formula & space group & system & experiment & functional & mean atomic volume [A^3/atom] \\
\hline
Bi$_{2}$ZnFeTe$_{5}$ & P2/c, #13 & - & - & r²SCAN+rVV10 & 31.7 \\
Ti$_{10}$TaW$_{2}$MoN$_{14}$ & P1, #1 & - & - & DFT-r2SCAN & 9.7 \\
BaCoInO$_{4}$ & Pc, #7 & - & - & r²SCAN+U & 14.2 \\
Au$_{2}$SbO$_{3}$ & P$\bar{1}$, #2 & - & - & r²SCAN+rVV10 & 13.4 \\
Sr$_{5}$CoP$_{4}$ & P2$_{1}$/m, #11 & - & - & DFT-r2SCAN & 27.6 \\
Mg$_{7}$Mn$_{5}$V$_{4}$O$_{16}$ & P$\bar{4}$m2, #115 & - & - & r²SCAN+U & 10.1 \\
ScInSe$_{3}$ & Cmc2$_{1}$, #36 & - & - & r²SCAN+rVV10 & 26.6 \\
NdMnN$_{2}$ & I$\bar{4}$2d, #122 & - & - & DFT-r2SCAN & 13.5 \\
(NO$_{2}$)$_{2}$Zr$_{4}$(NO$_{3}$)(PO$_{4}$)$_{2}$(OH)F$_{10}$ & P1, #1 & - & - & HSEsol & 18.4 \\
BaZrWN$_{4}$ & P1, #1 & - & - & DFT-r2SCAN & 19.0 \\
Ba$_{3}$Zn$_{3}$N$_{4}$ & P$\bar{1}$, #2 & - & - & DFT-r2SCAN & 20.8 \\
GaGeBi$_{2}$ & P$\bar{3}$m1, #164 & - & - & r²SCAN+rVV10 & 30.1 \\
TiWB$_{2}$ & Pmc2$_{1}$, #26 & - & - & DFT-r2SCAN & 10.3 \\
SrInRuO5 & P21/c & - & - & DFT-r2SCAN & 13.4 \\
RuV2O6 & P21/c & - & - & r²SCAN+U & 10.1 \\
Ag2Zn2O5 & Pna21 & - & - & r²SCAN+rVV10 & 11.5 \\
TiVZn$_{4}$ & F$\bar{4}$3m, #216 & - & - & DFT-r2SCAN & 14.4 \\
AgGa & Pnma, #62 & spin polarisation off & AgGa (Pm-3m): volume 15.94 Å³/atom (diffraction) & DFT-r2SCAN & 17.4 \\
ScSn3Bi5 & P3m1 & - & - & r²SCAN+rVV10 & 33.3 \\
orthorhombic CoSe$_{2}$ & Pnnm, #58 & - & CoSe2 (Pa-3): volume 16.76 Å³/atom (diffraction) & DFT-r2SCAN & 17.4 \\
HfGe$_{4}$Bi$_{5}$ & P4/mmm, #123 & - & - & r²SCAN+rVV10 & 27.4 \\
Re$_{3}$FeIr$_{2}$ & P$\bar{6}$m2, #187 & - & - & DFT-r2SCAN & 14.0 \\
Bi2NiSiS6 & P-1 & - & - & r²SCAN+rVV10 & 24.1 \\
BaZn$_{3}$O$_{4}$ & P6$_{5}$22, #179 & - & - & DFT-r2SCAN & 14.2 \\